First-principles data

In the lab, LiYF4 (I41/a) shows a band gap of 10.3 eV (scheelite, single crystal). We ran QSGW with the vertex on scheelite YLF (geometry: r2SCAN) and found that its calculated direct gap E$_g$^dir is 14.24 eV. When AlVTe2O8 (P21/c) is measured, the band gap is 2.9 eV (UV-vis diffuse reflectance). When AlVTe$_2$O$_8$ (P2$_1$/c) (cell and ions relaxed in r2SCAN+rVV10) is calculated with PBEsol-1/2, the calculated direct gap E$_g$^dir is 3.02 eV. Experimentally, Bi7O5F11 (C2) has a band gap of 4.05 eV (UV-vis diffuse reflectance). When Bi$_7$O$_5$F$_{11}$ (C2) (geometry: r2SCAN) is calculated with PBE0 (remark: it relaxed far from the starting structure), the calculated direct gap E$_g$^dir is 6.04 eV. Experimentally, Bi2Ga4O9 (Pbam) has a band gap of 2.75 eV (powder). When mullite-type Bi$_2$Ga$_4$O$_9$ is calculated with optB88-vdW, the calculated direct gap E$_g$^dir is 2.87 eV. Experimentally, Na2In2GeSe6 (Cc) has a band gap of 2.47 eV (monoclinic). We ran PBE0 on Na2In2GeSe6 (Cc) (on the r2SCAN+rVV10 structure) and found that its calculated direct gap E$_g$^dir is 3.07 eV. Experiment gives KF (Fm-3m) a band gap of 10.8 eV. When KF (potassium fluoride) (Fm$\bar{3}$m) (geometry: r2SCAN) is calculated with HLE17, the calculated direct gap E$_g$^dir is 8.26 eV. We ran B3LYP on CaCl2-type CaBr2 (Pnnm) and found that its calculated direct gap E$_g$^dir is 5.91 eV. As measured, AgInS2 (I-42d) has a band gap of 1.9 eV (chalcopyrite, 298 K, low-temperature form). We ran r2SCAN0 on chalcopyrite AgInS2 (I-42d) and found that its calculated direct gap E$_g$^dir is 2.48 eV. In the lab, Te (P3121) shows a band gap of 0.33 eV (hexagonal). We ran r²SCAN on trigonal tellurium (P3$_1$21) and found that its calculated direct gap E$_g$^dir is 0.59 eV. When Cr$_2$N (dichromium nitride) (P$\bar{3}$1m) is calculated with r2SCAN0, the calculated direct gap E$_g$^dir is 0.84 eV. In the lab, CeO2 (Fm-3m) shows a smallest direct gap of 3.27 eV (cubic fluorite, powder, UV-vis absorption). We ran B3LYP on ceria (CeO$_2$) and found that its calculated direct gap E$_g$^dir is 3.85 eV. We ran an optimally tuned hybrid with spin-orbit coupling on Ta3N5 (Cmcm) (on the r2SCAN structure) and found that its calculated direct gap E$_g$^dir is 2.30 eV. When SiB6 (Pnnm) is measured, the band gap is 0.5 eV (approximate). We ran r2SCAN+rVV10 on SiB$_6$ (silicon hexaboride) (Pm$\bar{3}$m) and found that its calculated direct gap E$_g$^dir is 0.77 eV. We ran BLYP on Hg$_3$AsS$_4$Cl (P6$_3$mc) (remark: it relaxed far from the starting structure) and found that its calculated direct gap E$_g$^dir is 1.85 eV. We ran PBE0 on In$_2$BP$_3$O$_{12}$ (P6$_3$/m) and found that its calculated direct gap E$_g$^dir is 6.84 eV. When ReCl$_3$ (rhenium trichloride) (R$\bar{3}$m) is calculated with r2SCAN0, the calculated direct gap E$_g$^dir is 2.54 eV. When Ba$_3$Bi$_2$TeO$_9$ (P$\bar{3}$c1) (geometry: r2SCAN) is calculated with an optimally tuned hybrid with spin-orbit coupling, the calculated direct gap E$_g$^dir is 2.83 eV. When ZrTe3O8 (Ia-3) is calculated with HSEsol, the calculated direct gap E$_g$^dir is 5.15 eV. Measurements on La2O3 (C-form, Ia-3) find an optical gap of 5.6 eV (film, onset of strong absorption, UV absorption edge). We ran rev-vdW-DF2 on hexagonal lanthanum oxide (P$\bar{3}$m1) and found that its calculated direct gap E$_g$^dir is 3.88 eV. We ran revPBE+D3 on pyrochlore yttrium dititanate and found that its calculated direct gap E$_g$^dir is 2.88 eV. Measurements on LiCl (Fm-3m) find a band gap of 9.4 eV (NaCl structure). We ran G0W0@r2SCAN on rock salt lithium chloride (Fm$\bar{3}$m) (geometry: r2SCAN) and found that its calculated direct gap E$_g$^dir is 9.60 eV. Experiment gives CuSbS2 (Pnma) a smallest direct gap of 1.6 eV (300 K, optical absorption). When chalcostibite copper antimony disulfide is calculated with GGA-PBEsol, the calculated direct gap E$_g$^dir is 0.92 eV. Experimentally, BeTe (F-43m) has a smallest direct gap of 4.1 eV (298 K). We ran QSGW on BeTe (F-43m) (on the r2SCAN structure) and found that its calculated direct gap E$_g$^dir is 5.45 eV. Experimentally, Ni3V2O8 (Cmce) has a band gap of 2.35 eV (Kagome staircase, commensurate antiferromagnetic state, single crystal, 1.6 K, optical absorption). We ran AM05 on Ni3V2O8 (Cmce) and found that its calculated direct gap E$_g$^dir is 0.67 eV. When KSb5S8 (Pc) is measured, the optical gap is 1.82 eV (crystalline). When KSb$_5$S$_8$ (Pc) (cell and ions relaxed in r2SCAN+rVV10) is calculated with B3LYP (remark: it relaxed far from the starting structure), the calculated direct gap E$_g$^dir is 2.66 eV. Experimentally, Cs2HgSe2 (Pbam) has a band gap of 2.9 eV (powder, diffuse reflectance). When Cs$_2$HgSe$_2$ (Pbam) is calculated with B3LYP, the calculated direct gap E$_g$^dir is 2.98 eV. We ran AM05 on CuP$_2$ (copper diphosphide) (P2$_1$/c) and found that its calculated direct gap E$_g$^dir is 0.82 eV. When Y2C electride (R-3m) is calculated with r2SCAN0, the calculated direct gap E$_g$^dir is 0.84 eV. Measurements on Tl2CdSnSe4 (I-42m) find a band gap of 1.39 eV (optical). When Tl$_2$CdSnSe$_4$ (I$\bar{4}$2m) (cell and ions relaxed in r2SCAN+rVV10) is calculated with TASK, the calculated direct gap E$_g$^dir is 1.80 eV. When BaMn$_2$P$_2$ (I4/mmm) is calculated with HSE06+D3, the calculated direct gap E$_g$^dir is 1.25 eV. We ran optB86b-vdW on Ag$_2$Nb(S$_2$)(P$_2$S$_6$) (Pnma) and found that its calculated direct gap E$_g$^dir is 1.56 eV. We ran B3LYP on rock salt europium telluride (Fm$\bar{3}$m) and found that its calculated direct gap E$_g$^dir is 2.37 eV.